{"compound": "grattarolaite (Fe₃PO₇)", "method": "DFT-r2SCAN", "remark": "not the ground state; without LO-TO splitting", "highest-frequency Γ mode without LO–TO splitting [cm⁻¹]": 1057}
{"compound": "Li₂BiCl₅", "space_group": "I4/m", "method": "AM05", "remark": "doubtful", "effective mass of electrons [m₀]": 0.31}
{"compound": "Ge₂SbGaTe₅", "space_group": "P3m1", "system": "(0001)-plane biaxial strain: +3%, cell clamped out of plane", "method": "rev-vdW-DF2", "nearest-neighbor distance averaged over all atoms [Å]": 2.969, "distance from antimony to the closest atom in its first coordination shell [Å]": 3.034, "largest Sb–ligand distance in the first coordination shell [Å]": 3.225}
{"compound": "CrMn₂Se₃", "space_group": "C2/m", "method": "WC", "magnetic moment [μ_B/atom]": 0.15}
{"compound": "TiSiC₂", "space_group": "P6₃mc", "system": "constrained to the ZrSiC₂ lattice", "method": "DFT-PBE", "calculated band gap [eV]": 1.20}
{"compound": "CdInGaO₄", "space_group": "R3m", "method": "SevenNet-l3i5+D3(BJ) (machine-learned potential)", "volume per atom [Å^3/atom]": 13.1}
{"compound": "Zn₂RuPt", "space_group": "P4/mmm", "system": "P = 2 GPa", "method": "DFT-PBEsol", "lattice parameter a [Å]": 2.977, "c [Å]": 6.046, "volumetric mass density [g cm⁻³]": 13.23, "nearest-neighbor distance averaged over all atoms [Å]": 2.581, "Zn-site bond length averaged over the 14 nearest neighbours [Å]": 2.763}
{"compound": "Fe₂Pt₃Ni₃", "space_group": "P4mm", "system": "(001) in-plane biaxial strain of -2%", "method": "DFT-PBEsol", "volume per atom [Å^3/atom]": 12.4}
{"compound": "NaAg₃I₄", "space_group": "P4̄3m", "system": "(001) in-plane biaxial strain of +1.5%", "method": "PET-MAD-S 1.6 (machine-learned potential)", "energy difference ΔE with respect to the unstrained lattice [meV/atom]": 0.449, "mean biaxial stress (tension positive) [GPa]": 0.105}
{"compound": "Gd2CoAl3", "space_group": "P63/mmc", "method": "PBE+U", "volume per atom [Å^3/atom]": 19.2}
{"compound": "ZrTi₃O₈", "space_group": "C222", "system": "under uniaxial strain of +0.5% in the [010] direction", "method": "GFN1-xTB (tight binding)", "volume per atom [Å^3/atom]": 10.9}
{"compound": "As4S3Se3", "system": "sheet, +2% biaxial strain in its plane", "method": "PBE+D3", "calculated band gap [eV]": 0.73}
{"compound": "Hf₃MoN₂", "space_group": "Amm2", "system": "under uniaxial strain of +1.2% in the [001] direction", "method": "DFT-PBE", "average DOS within approximately ±0.2 eV of the Fermi level [states/eV per atom]": 0.506, "energy difference ΔE with respect to the unstrained lattice [meV/atom]": 2.061, "stress along the uniaxial loading direction (positive for tension) [GPa]": 4.004}
{"compound": "Fe₂Co₂₁B₆", "space_group": "Fm3̄m", "method": "DFT-PBE", "lattice parameter a [Å]": 10.41}
{"compound": "RuRhAg2", "space_group": "P4/mmm", "method": "PET-OMat-S (machine-learned potential)", "C11 [GPa]": 243.0, "C12 [GPa]": 17.49, "C13 [GPa]": 103.1, "C33 [GPa]": 197.1, "C44 [GPa]": 77.50}
{"compound": "NbWSe₃Te", "space_group": "P3m1", "system": "(0001) in-plane biaxial strain of +3%", "method": "PBE+D3(BJ)", "out-of-plane strain ε⊥ for the (0001) orientation [%]": -1.171}
{"compound": "Cu₃PS₃", "space_group": "R3c", "method": "PET-OMat-S (machine-learned potential)", "formation energy per atom [eV atom⁻¹]": -0.14}
{"compound": "NaPCrO₄", "space_group": "R3̄", "method": "PBE+U", "volume per atom [Å^3/atom]": 13.6}
{"compound": "spinel CdIn2O4", "space_group": "Fd-3m", "measured": "volume 13.75 Å³/atom (diffraction)", "method": "DFT-PBE", "volume per atom [Å^3/atom]": 14.4}
{"compound": "Tl₃SbS₃", "space_group": "R3m", "method": "DFT-HSE06", "calculated smallest valence-to-conduction band gap at the same k-point [eV]": 1.676}
{"compound": "NaPbMnF6", "space_group": "P321", "method": "PBE+U", "lattice parameter a [Å]": 9.876, "c [Å]": 4.950}
{"compound": "In3PNSb", "space_group": "Imm2", "method": "DFT-PBE", "formation energy per atom [eV atom⁻¹]": 0.12}
{"compound": "δ-GaSe", "system": "(0001) in-plane biaxial strain of +4.5%", "measured": "unstrained GaSe (P63mc): volume 24.41 Å³/atom (diffraction)", "method": "PBE+D3(BJ)", "volume per atom [Å^3/atom]": 26.0}
{"compound": "Cu₂AlGaO₄", "space_group": "P3̄1m", "method": "vdW-DF-C09", "remark": "doubtful: it includes the strain energy of another functional's geometry", "total-energy difference E − E(ordered P3̄m1) [meV/atom]": -3.373}